DFT-PBEsol gives Ba2Ag3Se2S2 [I4/mmm] a formation energy of -0.95 eV/atom. PET-MAD-S 1.6 (machine-learned potential) predicts that IrCuS4 [P2/m] has a lowest optical phonon at the zone centre (negative if imaginary) of 91.86 cm⁻¹. DFT-PBEsol gives ScBiS3 [R3c] (+1% biaxial strain in the (0001) plane) a volume of 23.5 Å³/atom. DFT (r2SCAN) predicts that NiGe [P213] (+2% uniaxial strain along [111]) has a lattice constant a of 4.681 Å, a density of 8.508 g/cm³, a mean distance to the nearest neighbour of 2.427 Å, a shortest distance from Ni to its first shell of neighbours of 2.418 Å, a longest distance from Ni to its first shell of neighbours of 2.927 Å and a mean transverse strain of -0.677 %. rVV10 predicts that C4H10Se [P1] (+0.5% (010) biaxial strain) has a theoretical smallest direct gap of 3.331 eV. hybrid DFT (HSE06) predicts that MgHgZnSe3 [Imm2] has a volume of 26.2 Å³/atom. hybrid DFT (HSE06) gives LaGaN2 [P3121] a theoretical smallest direct gap of 4.063 eV and a hole mass (harmonic mean over directions) of 1.116 m_e. Experimentally, GaCl3 (C2/m) at ambient pressure has a volume of 29.31 Å³/atom (diffraction). HSE06+D3 predicts that GaCl3 [P-1] (at 8 GPa) has a volume of 20.0 Å³/atom.